First-principles data

ice VIII (H$_2$O), +1% biaxial strain parallel to (001) | LDA | calculated min. direct gap: 5.339 eV; vs expt.: unstrained H2O (ice, P63/mmc): optical gap 7.4 eV (ultraviolet absorption edge)
Ta2O5 (Pbam) | HSE06@PBE | calculated min. direct gap: 4.870 eV; vs expt.: Ta2O5 (Amm2): band gap 4.0 eV (powder, diffuse reflectance)
ordered CsGaBr$_{1.5}$Cl$_{1.5}$ (Fmm2, #42) | PBEsol | calculated min. direct gap: 1.627 eV
BaMg$_2$PAs (P4mm, #99) | HSE06 | calculated min. direct gap: 1.937 eV
cubic BaZrO$_3$ (Pm-3m, #221), sheared by +0.75% between the [001] and [110] axes | HSEsol | calculated min. direct gap: 4.832 eV; vs expt.: unstrained BaZrO3 (cubic perovskite, Pm-3m): smallest direct gap 4.89 eV (UV-visible transmittance)
ordered Sn$_{0.75}$Si$_{0.25}$O$_2$ (R-3, #148), -0.5% biaxial strain parallel to (0001) | optB88-vdW | calculated min. direct gap: 0.756 eV
CuAu-I Al$_{0.5}$Ga$_{0.5}$As, (110)-plane biaxial strain: +3%, cell clamped out of plane | HSE06 | calculated min. direct gap: 1.171 eV
Sr3Hf2ZrO9 (P4/mmm), -3% biaxial strain in the (001) plane | HSE06@PBE | calculated min. direct gap: 5.648 eV
ScInAlN$_3$ (P3m1, #156) | HSE06 | calculated min. direct gap: 2.966 eV
GeSi3 (Fmm2), -0.5% uniaxial strain along [001] | mBJ | calculated min. direct gap: 0.928 eV
ordered Mg$_{0.75}$Zn$_{0.25}$O (C2/m, #12), (001)-plane biaxial strain: -3.6%, cell clamped out of plane | r2SCAN | calculated min. direct gap: 4.994 eV
GeSi$_2$ (Imm2, #44), +0.8% biaxial strain parallel to (001) | HSE06@PBE | calculated min. direct gap: 1.621 eV
ordered Mg$_{0.5}$Zn$_{0.5}$Br$_2$ (P2/m, #10) | rev-vdW-DF2 | calculated min. direct gap: 3.186 eV
AlBN$_2$ (P-4m2, #115), -1% biaxial strain parallel to (110) | HSE06 | calculated min. direct gap: 4.310 eV
ordered In$_{0.5}$Ga$_{0.5}$S (P-3m1, #164), -0.75% biaxial strain parallel to (0001) | PBE+D3 | calculated min. direct gap: 1.026 eV
ZrWO5 (Pm), -1% biaxial strain in the (001) plane | PBE0@PBE | calculated min. direct gap: 3.369 eV